Simulation summary

| Formula | Symmetry | Case | experimental value | Method | Remark | Result |
|---|---|---|---|---|---|---|
| Zn4SeTe3 | Pmm2 | neutral Te vacancy (site 2 of 2), 32-atom cell | - | DD-RSH-CAM | - | computed width of the largest electronic gap close to E_F 2.370 eV; computed HOMO-LUMO energy gap ΔE_HL 2.370 eV |
| NiCsBr3 | #194 | neutral missing Br atom (V_Br), 30-atom cell | - | hybrid DFT (HSE06) | - | computed width of the largest electronic gap close to E_F 1.881 eV; computed HOMO-LUMO energy gap ΔE_HL 0.870 eV; total magnetization of the cell 11 μB; maximum local spin moment 1.646 μB |
| Rb2Ni3S4 | Fmmm | - | - | hybrid DFT (HSE06) | - | computed width of the largest electronic gap close to E_F 2.279 eV; computed HOMO-LUMO energy gap ΔE_HL 2.279 eV |
| Zn3S2Te | #186 | - | - | hybrid DFT (HSE06) | - | computed width of the largest electronic gap close to E_F 1.245 eV; computed HOMO-LUMO energy gap ΔE_HL 1.245 eV |
| SrH2S2 | #164 | - | - | r2SCANh | - | computed width of the largest electronic gap close to E_F 4.455 eV; computed HOMO-LUMO energy gap ΔE_HL 4.455 eV |
| stannite ZnCu2GeS4 | - | - | band gap 2.25 eV (stannite, 300 K, direct) | DD-RSH-CAM | - | computed width of the largest electronic gap close to E_F 2.108 eV; computed HOMO-LUMO energy gap ΔE_HL 2.108 eV |
| B-Ta2O5 | - | Se substituting for Ta (Se_Ta), 1 in 12 | undoped Ta2O5 (Amm2): band gap 4.0 eV (powder, diffuse reflectance) | hybrid DFT (HSE06) | - | computed width of the largest electronic gap close to E_F 2.526 eV; computed HOMO-LUMO energy gap ΔE_HL 1.239 eV; total magnetization of the cell 1 μB; maximum local spin moment 0.200 μB |
| orthorhombic LaGaO3 | Pnma | - | band gap 4.4 eV (orthorhombic perovskite) | DFT (r2SCAN) | - | computed width of the largest electronic gap close to E_F 4.391 eV; computed HOMO-LUMO energy gap ΔE_HL 4.391 eV |
| scheelite-type BaMoO4 | I41/a | Sn substituting for Mo, 1 in 8 | undoped BaMoO4 (scheelite, I41/a): optical gap 4.5 eV (powder, ball-milled 5 h at 500 rpm, crystallite size 24 nm, UV-Vis absorption) | DD-r2SCANH | doubtful: the run may have ended in a false, metastable or unconverged electronic or spin state | computed width of the largest electronic gap close to E_F 3.789 eV; computed HOMO-LUMO energy gap ΔE_HL 0.000 eV |
| In2Cd3GeO8 | #1 | Ga substituting for Cd (Ga_Cd) (site 1 of 3), 1 in 6 | - | hybrid DFT (HSE06) | - | computed width of the largest electronic gap close to E_F 1.541 eV; computed HOMO-LUMO energy gap ΔE_HL 0.000 eV |
| AlGa5As2Sb4 | #25 | neutral interstitial H (H_i), 24-atom cell | - | hybrid DFT (HSE06) | - | computed width of the largest electronic gap close to E_F 0.568 eV; computed HOMO-LUMO energy gap ΔE_HL 0.000 eV |
| Sb2Se2Te | #166 | Hg substituting for Sb (Hg_Sb), 1 in 14 | - | rVV10 | - | computed width of the largest electronic gap close to E_F 0.334 eV; computed HOMO-LUMO energy gap ΔE_HL 0.000 eV |
| InAlPAs | Pmm2 | neutral As-on-In antisite (next to 2 As and 2 P), 32-atom cell | - | hybrid DFT (HSE06) | - | computed width of the largest electronic gap close to E_F 0.674 eV; computed HOMO-LUMO energy gap ΔE_HL 0.674 eV |
| In2ScNaCl6 | #146 | neutral native In interstitial (In_i), 30-atom cell | - | hybrid DFT (HSE06) | - | computed width of the largest electronic gap close to E_F 1.299 eV; computed HOMO-LUMO energy gap ΔE_HL 0.454 eV; total magnetization of the cell 1 μB; maximum local spin moment 0.132 μB |
| Ag2O3 | #43 | - | - | rSCAN | - | computed width of the largest electronic gap close to E_F 0.650 eV; computed HOMO-LUMO energy gap ΔE_HL 0.650 eV |
| GaS | #166 | C substituting for S (C_S), 1 in 14 | GaS (3-layer polytype, R-3m): band gap 2.55 eV (film, room-temperature photoluminescence) | HSE06+D3(BJ) | - | computed width of the largest electronic gap close to E_F 1.474 eV; computed HOMO-LUMO energy gap ΔE_HL 0.839 eV |